Calculated properties

With r2SCAN, we obtain for zinc-blende SiGe in F-43m a Debye characteristic temperature from elastic data of 478.1 K.
Calculations on BiTeI in P3m1 with LDA yield a directional harmonic mean hole mass ⟨1/m_h*⟩⁻¹ of 0.527 m_e.
With HSE06@PBE, we obtain for a (110) film of BaTe (barium telluride) (~10 Å thick, outermost Ba replaced by Sr) a calculated lowest direct bandgap of 2.589 eV.
Calculations on orthorhombic W3Pd2GeSi3 in Fmm2 with PET-MAD-S 1.6 (machine-learned potential) (remark: doubtful: it relaxed to a cell whose proportions differ from the given one's by over 8%) yield a formation enthalpy of 0.11 eV atom⁻¹.
With PBE+D3(BJ), we obtain for the rhombohedral InGaPAs(11-20) surface in R3m (d_slab = 8.1 Å) a valence band maximum below the vacuum level of 5.10 eV.
Calculations on CsCl-type CuPd with r2SCAN (remark: doubtful) yield a near-Fermi-level density of states (DOS, window half-width ≈ 0.4 eV) of 0.588 states/eV per atom.
With PBE, we obtain for the monoclinic Y2ScInN4(010) surface in Cm (d_slab = 5.1 Å) a surface energy γ of 2.18 J/m^2.
With LDA (VWN), we obtain for a sheet of Janus PtSSe (2-layer) a calculated E_gap of 0.34 eV.
Calculations on rhombohedral InSbSeTe2 in R3m with MACE-MPA-0+D3(BJ) (machine-learned potential) yield a polycrystalline shear modulus in the Voigt-Reuss-Hill approximation of 13.90 GPa, a VRH-averaged elastic modulus E of 36.15 GPa, a c11 of 61.47 GPa, a c12 of 30.52 GPa, a c13 of 20.77 GPa and a c33 of 29.65 GPa.
Calculations on the neutral point defect V_Ge (site 1 of 2) in 4H-germanium (32-atom supercell, elemental reference states) with PBE (remark: doubtful) yield a defect formation enthalpy ΔH_f of 2.14 eV.
With PBEsol, we obtain for orthorhombic BaSrZr2O6 in Imm2 a maximum zone-centre vibrational frequency of the computational cell of 784.3 cm^-1.
With vdW-DF-cx, we obtain for a neutral Ni-on-Sb antisite (4-fold site) in SrTiNi2Sb2 in R3m (24-atom cell, from the pure elements) (remark: doubtful: it includes the strain energy of another functional's geometry) a defect formation enthalpy ΔH_f of 2.88 eV.
With PBEsol, we obtain for the neutral point defect V_Ti (site 3 of 5) in monoclinic Hf2Ti5IrSi8 in Pm (periodic cell with 32 atoms) a near-Fermi-level density of states (DOS, window half-width ≈ 0.4 eV) of 0.466 states/eV per atom.
With PET-OMat-S (machine-learned potential), we obtain for tetragonal SnSi4C5 in I-4m2 a cell volume per atom of 11.5 Å³/atom.
With LDA, we obtain for the point defect Bi_Ge in trigonal KAlGeO4 in P31c (1 out of 6) (remark: doubtful: it includes the strain energy of another functional's geometry) a substitutional energy of 4.93 eV.
With revPBE+SOC, we obtain for the tetragonal Al3Sn(100) surface in I4/mmm (d_slab = 8.5 Å) a near-Fermi-level density of states (DOS, window half-width ≈ 0.2 eV) of 0.505 states/eV per atom.
Calculations on monoclinic GaAl4As5 in Cm with optB88-vdW (remark: doubtful: it includes the strain energy of another functional's geometry) yield a formation enthalpy of -0.56 eV atom⁻¹.
With PBEsol, we obtain for the neutral point defect V_O (next to 1 Zr) in orthorhombic Pb2ZrTiO6 (PZT 50/50) in Pmm2 (periodic cell with 30 atoms) a maximum change in position of a host atom of 0.657 Å.
Calculations on a sheet of monoclinic ZrSeS2 in Pm (1-layer) with HSE06@PBE yield a calculated E_gap of 1.85 eV.
Calculations on the (100) surface plane of orthorhombic ZrTiO4 (zirconium titanate) in Pmma (d_slab = 7.8 Å) with LDA yield a calculated lowest direct bandgap of 2.869 eV. In the lab, bulk ZrTiO4 (alloy, Pbcn) shows a band gap of 3.65 eV (diffuse reflectance at room temperature).
Calculations on cinnabar cadmium telluride in P3_121 with r2SCAN yield a cell volume per atom of 31.4 Å³/atom. In experiments on CdTe (F-43m), the volume is 34.01 Å³/atom (diffraction).
With HSE06@PBE, we obtain for trigonal Mg8S4Se3Te in P3m1 a calculated largest energy gap near the Fermi level of 2.090 eV and a calculated occupied-unoccupied gap of 2.090 eV.
Calculations on the point defect Ga_Si in willemite-II silicon nitride (1 out of 12) with PBEsol yield a net spin magnetisation per cell of 1 Bohr magnetons and a largest on-site spin moment of 0.037 Bohr magnetons.
Calculations on a sheet of α-tin monoxide in P4/nmm (3-layer) with RPBE+D3 (remark: doubtful: it includes the strain energy of another functional's geometry) yield a cleavage energy of 0.31 J/m^2.
Calculations on the neutral point defect Nb_Ta in monoclinic TaNbO5 in Pm (periodic cell with 28 atoms) with HSE06 yield a calculated largest energy gap near the Fermi level of 3.232 eV and a calculated occupied-unoccupied gap of 3.232 eV.
Calculations on the point defect In_Cr in cubic Rb2KCrF6 in Fm-3m (1 out of 4) with AM05 yield a net spin magnetisation per cell of 9 Bohr magnetons and a largest on-site spin moment of 2.759 Bohr magnetons.
Calculations on rhombohedral KLiTa2O6 in R3 with r2SCAN yield a unit-cell parameter a of 5.550 Å and a c-axis lattice parameter of 13.91 Å.
Calculations on the (010) surface of NbV in Cmmm (18.6 Å film) with PBE yield an average nearest-neighbor distance of 2.659 Å, a film thickness (nucleus to nucleus) of 16.27 Å and a min. internuclear distance of 2.623 Å.
Calculations on the point defect In_Mo in trigonal WMoSe4 in P-3m1 (1 out of 6) with PBE+D3(BJ) (remark: doubtful: the moment doesn't fit the electron count, so bands are partly filled on this k-mesh) yield a calculated occupied-unoccupied gap of 0.000 eV.
With AM05, we obtain for monoclinic Si2CGe in Cm a near-Fermi-level density of states (DOS, window half-width ≈ 0.4 eV) of 0.130 states/eV per atom.
With PBEsol, we obtain for the tetragonal AuCuIn4(100) surface in I422 (d_slab = 13.6 Å) (remark: doubtful) a near-Fermi-level density of states (DOS, window half-width ≈ 0.2 eV) of 0.469 states/eV per atom.
Calculations on the orthorhombic CdBiS2Cl(001) surface in Pnma (d_slab = 6.3 Å) with PBEsol yield an electron affinity (EA) of 4.38 eV.